{"formula": "stannite Cu2HgGeS4", "sg": "I-42m", "case": "P substituting for Hg, 1 in 4", "xc": "LDA", "remark": "doubtful", "net spin moment of the cell [μB]": 0.179, "largest spin moment on one atom [μB]": 0.089}
{"formula": "Fe10Si", "case": "(100) film, about 10 Å thick, with Co for the outermost Fe", "xc": "optPBE-vdW", "density of states within about 0.2 eV of the Fermi level [states/eV per atom]": 0.947, "spin polarisation near the Fermi level [%]": -17.09, "largest spin moment on one atom [μB]": 2.705}
{"formula": "Pt2Si2Sn", "sg": "P6_3/mmc, #194", "case": "Al_Sn defect, substituted fraction x = 1/8", "xc": "HSE06", "remark": "doubtful: it includes the strain energy of another functional's geometry", "substitution energy [eV]": -0.72}
{"formula": "Sr4SbBr5", "sg": "C2/m", "case": "(010) surface, 6.9 Å film", "xc": "r²SCAN", "electron affinity [eV]": 2.65}
{"formula": "Mg15Rh3Cu2Hg", "sg": "C2/m", "xc": "r²SCAN", "energy of formation [eV/atom]": -0.17}
{"formula": "NbReS2Te2", "sg": "Imm2, #44", "xc": "HSE06", "calculated band gap [eV]": 0.00}
{"formula": "V4ZnC2S", "sg": "P-6m2", "case": "neutral Zn-on-C antisite, 32-atom cell, from the pure elements", "xc": "GGA-PBEsol", "defect formation energy [eV]": 4.89}
{"formula": "YRu2Ga2C", "sg": "P4/mmm", "case": "Ag substituting for Ru, 1 in 8", "xc": "r²SCAN", "substitution energy [eV]": 2.75}
{"formula": "HKO (010) surface", "sg": "P2_1/c, #14", "case": "3.9 Å thick layer", "xc": "HSE06", "electron affinity [eV]": 0.90}
{"formula": "O5Ta2", "sg": "Cmmm, #65", "case": "Sn_Ta defect, 25% Sn-doped", "xc": "HSE06", "calculated widest gap near the Fermi level [eV]": 2.022, "calculated gap between filled and empty levels [eV]": 1.896, "net spin moment of the cell [μB]": 1, "largest spin moment on one atom [μB]": 0.756, "experiment": "undoped O5Ta2 (Amm2): band gap 4.0 eV (powder, diffuse reflectance)"}
{"formula": "In15FeP16", "sg": "I-43m", "xc": "GGA-PBEsol", "remark": "doubtful: the moment doesn't fit the electron count, so bands are partly filled on this k-mesh", "largest spin moment on one atom [μB]": 2.811}
{"formula": "Y2Co2Ga", "sg": "P4/mbm", "case": "neutral Co vacancy, 30-atom cell, from the pure elements", "xc": "GGA-PBEsol", "remark": "doubtful: it relaxed to a cell whose proportions differ from the given one's by over 8%", "defect formation energy [eV]": 0.11}
{"formula": "CaO2 (001) surface", "sg": "Immm, #71", "case": "13.7 Å thick layer", "xc": "optB88-vdW", "electron affinity [eV]": 2.60}
{"formula": "AlC2CrTi4 (11-20) surface", "sg": "P-6m2, #187", "case": "6.0 Å thick layer", "xc": "GGA-PBEsol", "remark": "doubtful", "density of states within about 0.2 eV of the Fermi level [states/eV per atom]": 0.783, "spin polarisation near the Fermi level [%]": 10.20, "largest spin moment on one atom [μB]": 1.371}
{"formula": "AuCrPd2", "sg": "P4/mmm, #123", "xc": "GGA-PBEsol", "volume [Å³/atom]": 14.8}
{"formula": "Ruddlesden-Popper Ba2O4Zr (100) surface", "sg": "I4/mmm, #139", "case": "8.3 Å thick layer", "xc": "HSE06", "calculated smallest direct gap [eV]": 3.857}